Calculated properties

## SmTe (space group P63/mmc), starting prototype: wurtzite
DFT (LDA) results
mean atomic volume: 38.9 Å³/atom

## GaInSb2 (space group P3m1)
DFT (LDA) results
mean atomic volume: 31.1 Å³/atom

## In5GaN6 (space group P31m), +1% uniaxial strain along [1-100]
PET-OMAD-S (machine-learned potential) results
mean atomic volume: 14.8 Å³/atom

## AsBGaN (space group P-6m2), at 0.5 GPa
r2SCAN+D4 results
mean atomic volume: 17.1 Å³/atom

## CsCl-type AgMg, at 8 GPa
PBE+D3(BJ) results
mean atomic volume: 16.0 Å³/atom
experiment: AgMg (Pm-3m) at ambient pressure: volume = 18.00 Å³/atom (diffraction)

## β-Co
PW91 results
mean atomic volume: 10.9 Å³/atom
experiment: volume = 11.17 Å³/atom (diffraction)

## F4LiSc (space group R-3m), at 6 GPa
BLYP results
mean atomic volume: 10.8 Å³/atom

## Na4IrO4 (space group I4/m), at 10 GPa
DFT-PBEsol results
mean atomic volume: 11.5 Å³/atom

## AuCuTa6 (space group Pm-3)
EAM (force field) results
mean atomic volume: 18.1 Å³/atom

## Br6MgPbSn (space group P312), at 2 GPa
CHGNet 0.3.0 (machine-learned potential) results
mean atomic volume: 30.3 Å³/atom

## Al4As4In3P3 (space group R3m), +0.8% uniaxial deformation along [0001]
DFT-r2SCAN results
mean atomic volume: 24.2 Å³/atom

## CuSb2Si (space group P4/mmm), at 2 GPa
DFT-PBEsol results
mean atomic volume: 19.0 Å³/atom

## CoLiOS (space group R3m), at 8 GPa
DFT-PBE results
mean atomic volume: 10.6 Å³/atom

## Sr2MnCoO6 (space group P4/mmm)
DFT-PBE results
mean atomic volume: 11.3 Å³/atom

## GaIn2Sb3 (space group P3m1), -2% uniaxial deformation along [0001]
DFT-PBEsol results
mean atomic volume: 32.3 Å³/atom

## Mo (space group Im-3m), at 9 GPa
spline MEAM (force field) results
mean atomic volume: 15.4 Å³/atom
experiment: Mo (Im-3m) at ambient pressure: volume = 15.59 Å³/atom (diffraction)

## chalcopyrite CuGaSe2 (space group I-42d), -1.5% equibiaxial strain in (001)
PET-OMat-S (machine-learned potential) results
mean atomic volume: 22.3 Å³/atom
experiment: unstrained CuGaSe2 (I-42d): volume = 21.76 Å³/atom (293 K, diffraction)

## C6NbSi5 (space group P3m1)
DFT-r2SCAN results
mean atomic volume: 11.0 Å³/atom

## Hf2ZrTiO8 (space group Pm)
DFT-PBEsol results
mean atomic volume: 11.0 Å³/atom

## AsMo (space group I41md)
DFT-r2SCAN results
mean atomic volume: 16.2 Å³/atom

## Nb2Se3 (space group P21/m), -1.2% uniaxial deformation along [100]
DFT-PBE results
mean atomic volume: 20.5 Å³/atom
experiment: unstrained Nb2Se3 (P21/m): volume = 20.02 Å³/atom (diffraction)

## Co4GeSi3 (space group R3), at 5 GPa
PBE+rVV10L results
mean atomic volume: 10.9 Å³/atom

## C3Hf2Ti (space group I4/mmm)
optB86b-vdW results
mean atomic volume: 11.7 Å³/atom

## AuO8SbW2 (space group P2)
DFT (LDA) results
mean atomic volume: 12.7 Å³/atom

## NiPdSi2 (space group Pmn21), +0.5% equibiaxial strain in (100)
DFT-PBE results
mean atomic volume: 13.8 Å³/atom

## BiS3Sb (space group Cm)
PBE+D3(BJ) results
mean atomic volume: 24.2 Å³/atom

## S2Se6TaW3 (space group P3m1)
PBE+D3(BJ) results
mean atomic volume: 19.5 Å³/atom

## Mn3Sn2V3 (space group Amm2), +0.8% equibiaxial strain in (001)
DFT-PBEsol results
mean atomic volume: 14.3 Å³/atom

## AsNbO6Pb2 (space group Pmm2)
DFT-r2SCAN results
mean atomic volume: 14.9 Å³/atom

## fcc HPd
WC results
mean atomic volume: 8.5 Å³/atom
experiment: volume = 8.52 Å³/atom (diffraction)

## AlInP2 (space group R3m), at 8 GPa
DFT-PBEsol results
mean atomic volume: 20.9 Å³/atom

## Ti5Zr (space group P-6m2), at 10 GPa
WC results
mean atomic volume: 16.4 Å³/atom